Computed values

Sc₂GaAl₂N₅ (space group R3m)
functional: DFT (PBEsol)
enthalpy of formation: -1.3 eV per atom

Ba₄PN (space group P2/m)
functional: MACE-MPA-0 (machine-learned potential)
incompressibility: 16 GPa

Ta₄Mo (space group R3̄m), uniaxial strain ε = +2.25% along [112̄0]
functional: r2SCAN meta-GGA
computed bandgap energy: 0.0 eV

Ti₂AuAgAl₂ (space group P6̄m2)
functional: PET-OMAD-S (machine-learned potential)
wavenumber of the lowest-lying optical phonon at the Brillouin zone centre (negative if imaginary): 66.44 cm^-1

HgAlTlSnBr₄ (space group Cm)
functional: r2SCAN meta-GGA
remark: doubtful: it includes the strain energy of another functional's geometry
enthalpy of formation: -0.7 eV per atom

CIN (space group R3m), under an applied pressure of 2 GPa
functional: DFT-LDA
average volume per atom: 20 A^3/atom

Mg₄Te₃S (space group P4̄3m)
functional: AM05
enthalpy of formation: -0.9 eV per atom

Mg₅ZnO₆ (space group P6̄m2), (112̄0)-plane biaxial strain: +1%
functional: HSE06 hybrid DFT
computed bandgap energy: 4.4 eV

TiGa₂Al (space group I4/mmm)
functional: DFT (PBEsol)
wavenumber of the lowest-lying optical phonon at the Brillouin zone centre (negative if imaginary): 147.5 cm^-1
phonon-induced electrical resistivity parallel to the basal plane at room temperature: 11.73 uOhm cm
phonon-limited electrical resistivity ρc at room temperature: 11.73 uOhm cm
electron-phonon mass enhancement parameter λ: 0.192
electron mean free path (EMFP) at room temperature: 13.04 nm

TiAuAl (space group F4̄3m)
functional: DFT (PBEsol)
remark: without LO-TO splitting
highest phonon wavenumber at q = 0 (without LO–TO splitting): 279 cm^-1

Ag₅Al (space group P4/mmm), uniaxial strain ε = +1.5% along [100]
functional: DFT (PBEsol)
average volume per atom: 16 A^3/atom

RbKMgO₂ (space group I4mm)
functional: DFT-LDA
wavenumber of the lowest-lying optical phonon at the Brillouin zone centre (negative if imaginary): 51.91 cm^-1

2H-AuAlO₂ (space group P6₃/mmc)
functional: HSE12s
computed bandgap energy: 2.1 eV

Ta₂ZrTiSi₂ (space group C2/m)
functional: PET-OMat-S (machine-learned potential)
highest zone-center phonon frequency of the computed cell: 395.2 cm^-1
mixing enthalpy with respect to I4/mmm TaTiSi and I4/mmm TaZrSi: 3.977 meV per atom

Na₆AsPS₈ (space group Pm)
functional: PET-MAD-S 1.6 (machine-learned potential)
incompressibility: 26 GPa

Ta2NiIrPt2Zn2 (space group C222), +1.6% biaxial strain in the (001) plane
functional: HSE06 hybrid DFT
wavenumber of the lowest-lying optical phonon at the Brillouin zone centre (negative if imaginary): 62.75 cm^-1

NiZn₂Al₆ (space group P6̄2m)
functional: MACE-MPA-0 (machine-learned potential)
enthalpy of formation: -0.1 eV per atom

HfReB₂ (space group Amm2)
functional: HSE06 hybrid DFT
computed bandgap energy: 0.0 eV

LiVTe₂ (space group P6₃/mmc)
functional: HSE06 hybrid DFT
average volume per atom: 21 A^3/atom

orthorhombic tungsten diphosphide, (100)-plane biaxial strain: +2%
functional: MACE-MPA-0 (machine-learned potential)
remark: without LO-TO splitting
highest phonon wavenumber at q = 0 (without LO–TO splitting): 417 cm^-1
expt.: unstrained WP2 (Cmc21): highest zone-centre phonon 550 cm⁻¹ (single crystal, Raman scattering)

YScInN3 (space group I4mm), -0.8% biaxial strain in the (001) plane
functional: WC
computed minimum direct energy gap: 0.613 eV

BeZn₃S₄ (space group R3m)
functional: HSE06 hybrid DFT
remark: doubtful: it includes the strain energy of another functional's geometry
E − E(P4̄3m): 20.47 meV per atom

CaZn₃Se₃Te (space group R3m)
functional: HSE06 hybrid DFT
wavenumber of the lowest-lying optical phonon at the Brillouin zone centre (negative if imaginary): 18.27 cm^-1

Hf₂ZrVZn₂Ga₂ (space group C222)
functional: r2SCAN meta-GGA
mean nearest-neighbour (NN) distance of vanadium for a coordination number of 12: 2.850 Å

GeBi₂Se₄ (space group R3̄m), under an applied pressure of 1.5 GPa
functional: rVV10
average volume per atom: 27 A^3/atom

K₂AuBr₂Cl₂ (space group Cmmm), (001)-plane biaxial strain: -1%
functional: HSE06 hybrid DFT
remark: without LO-TO splitting
highest phonon wavenumber at q = 0 (without LO–TO splitting): 268 cm^-1

MgSnN₂ (magnesium tin nitride) (space group P3m1)
functional: PET-OMAD-S (machine-learned potential)
VRH shear modulus G: 59.60 GPa
Young's modulus (Voigt–Reuss–Hill average): 153.7 GPa
C11: 221.5 GPa
C12: 96.21 GPa
C13: 65.23 GPa
C33: 203.7 GPa

Ca3SiO (space group Imma)
functional: HISS
average volume per atom: 21 A^3/atom
expt.: Ca3SiO (Pnma): volume 20.98 Å³/atom (diffraction)

SrZnOS (strontium zinc oxysulfide) (space group P6₃mc), at the lattice parameters of BaZnOS
functional: MS0
computed bandgap energy: 2.7 eV

Ca3AuN (space group Pm-3m), +1.2% uniaxial strain along [001]
functional: MS-PBEl
N(E) within ~0.2 eV of EF: 0.538 states/eV per atom
energy difference ΔE with respect to the unstrained lattice: 0.954 meV per atom
uniaxial tensile stress (negative in compression): 1.138 GPa

HfAuAl (space group P6̄m2)
functional: PET-OMat-S (machine-learned potential)
average volume per atom: 18 A^3/atom

MoCuAl₂ (space group P4/mmm)
functional: DFT (PBEsol)
N(E) within ~0.2 eV of EF: 0.620 states/eV per atom
mean Fermi speed: 3.319 10⁵ m/s
near-EF spin polarization: 6.22 %
VRH shear modulus G: 78.84 GPa
Young's modulus (Voigt–Reuss–Hill average): 203.5 GPa
C11: 219.1 GPa